Simulation summary

With AM05, we obtain for orthorhombic HfNiSi₂ [Pmn2₁, no. 31] a volume per atom of 14 Å3/atom.

With HSE06, we obtain for rhombohedral PdSnTe₂ [R3̄m, no. 166] a volume per atom of 25 Å3/atom.

With PBEsol, we obtain for monoclinic Mg₃Ge₂CN₆ [C2/m, no. 12] a volume per atom of 12 Å3/atom.

With LDA, we obtain for cubic Sr₂OsH₆ [Fm3̄m, no. 225] a volume per atom of 12 Å3/atom.

With PET-MAD-S 1.6 (machine-learned potential), we obtain for In4Al3P4Sb3 [R3m] a volume per atom of 27 Å3/atom.

With HSE06, we obtain for EuIrCuZn [R3m] a volume per atom of 21 Å3/atom.

With HSE06, we obtain for Cu3BiS4 [P-43m] a volume per atom of 20 Å3/atom.

With r²SCAN, we obtain for tetragonal Fr₃YF₆ [I4/m, no. 87] a volume per atom of 25 Å3/atom.

With vdW-DF3-opt2, we obtain for tetragonal BaGaN [P4/nmm, no. 129] a volume per atom of 22 Å3/atom.

With HSE06, we obtain for monoclinic Cs₄Si₂As₃P [Cm, no. 8] a volume per atom of 36 Å3/atom.

Calculations on trigonal ordered In₀.₅Al₀.₅P [P3m1, no. 156] (+3% biaxial strain in the (0001) plane) with PET-MAD-S 1.6+D3(BJ) (machine-learned potential) yield a volume per atom of 24 Å3/atom.

Calculations on tetragonal ordered Mg₀.₅Hg₀.₅Te [I4̄2d, no. 122] with r²SCAN+SOC yield a volume per atom of 34 Å3/atom.

With optB88-vdW, we obtain for Mg2SeTe [R-3m] (+0.5% uniaxial strain along [1-100]) a volume per atom of 24 Å3/atom.

In the lab, unstrained SiO2 (C2221) shows a volume of 15.08 Å³/atom (diffraction). Calculations on orthorhombic silicon(IV) oxide [C222₁, no. 20] (+4.5% uniaxial strain along [001]) with PET-MAD-S 1.6 (machine-learned potential) (remark: doubtful: the cell's symmetry or starting geometry may have kept it from a lower structure) yield a volume per atom of 16 Å3/atom.

Calculations on monoclinic SnPbGe₃Si₃ [Pm, no. 6] with SevenNet-0 (machine-learned potential) yield a volume per atom of 26 Å3/atom.

As measured, VRu (Pm-3m) has a volume of 13.37 Å³/atom (diffraction). Calculations on B2 VRu [Pm3̄m, no. 221] with SevenNet-l3i5 (machine-learned potential) yield a volume per atom of 14 Å3/atom.

With BLYP, we obtain for tetragonal HfNbAg [P4/nmm, no. 129] a volume per atom of 20 Å3/atom.

With PET-OMAD-S (machine-learned potential), we obtain for cubic Mo₃Bi [Pm3̄n, no. 223] a volume per atom of 17 Å3/atom.

With r²SCAN+SOC, we obtain for monoclinic Pb₃SnS₄ [C2/m, no. 12] (-1.5% biaxial strain in the (001) plane) a volume per atom of 25 Å3/atom.

Calculations on orthorhombic CdHg₄STe₄ [Imm2, no. 44] with PBEsol yield a volume per atom of 32 Å3/atom.

With PET-MAD-S 1.6 (machine-learned potential), we obtain for trigonal SrMgZn₂Ge₂ [P3̄m1, no. 164] (-1.6% biaxial strain in the (0001) plane) a volume per atom of 20 Å3/atom.

With HSE06, we obtain for tetragonal Mg₄PdAl [I422, no. 97] a volume per atom of 20 Å3/atom.

With r²SCAN, we obtain for tetragonal Ti₂Ge [I4/mcm, no. 140] a volume per atom of 16 Å3/atom.

With MACE-MPA-0 (machine-learned potential), we obtain for rhombohedral Ga₃Al₂P₂Bi₃ [R3m, no. 160] a volume per atom of 27 Å3/atom.